DFT results

Formula, Symmetry, System, Method, Remark, Result, experiment
(10-10) hexagonal CaAuAl surface, P-62m, 18.5 Å film, HSE06, -, work function 2.6 eV, -
beta-Y2NCl3, C2/m, -, r2SCAN, -, lattice constant a 15.78 Å; lattice constant b 3.826 Å; lattice constant c 10.53 Å, -
tetragonal La5CSe4, I4, "neutral hydrogen interstitial (H_i), 40-atom cell", HSE06, -, density of states within about 0.4 eV of the Fermi level 0.381 states/eV per atom, -
ThAu2In, -, "(110)-oriented slab, about 12 Å thick, with Ag for the outermost Au", r2SCAN, -, work function 3.9 eV, -
orthorhombic AgAlO2, -, -, LDA, -, calculated widest gap near the Fermi level 0.679 eV; calculated gap between filled and empty levels 0.679 eV, band gap 2.83 eV
rhombohedral VInO3, R3c, -, TM, doubtful: it includes the strain energy of another functional's geometry, energy of formation -2.0 eV per atom, -
Rb5TlCl2Br4, Cm, -, r2SCAN, -, energy of mixing from Tl3ClBr2 and Rb3ClBr2 in the P-3m1 structure 1.389 meV/atom, -
tetragonal MnTe4, P4/mcc, -, PBEsol, not the ground state, volume 27 Å³ per atom, -
cubic Ru4Cu3O12, Im-3, -, SevenNet-0 (machine-learned potential), -, bulk modulus 213 GPa, -
monoclinic Ta10CoIr, C2/m, -, PBEsol, doubtful: it relaxed to a cell whose proportions differ from the given one's by over 8%, energy of formation -0.1 eV per atom, -
Cu4Sn, P4/nbm, -, WC, doubtful: it includes the strain energy of another functional's geometry, energy of formation 0.1 eV per atom, -
(100) tetragonal Mg2LaPt2 surface, I4/mmm, 8.1 Å film, LDA, doubtful: it includes the strain energy of another functional's geometry, surface energy 1.2 J/m², -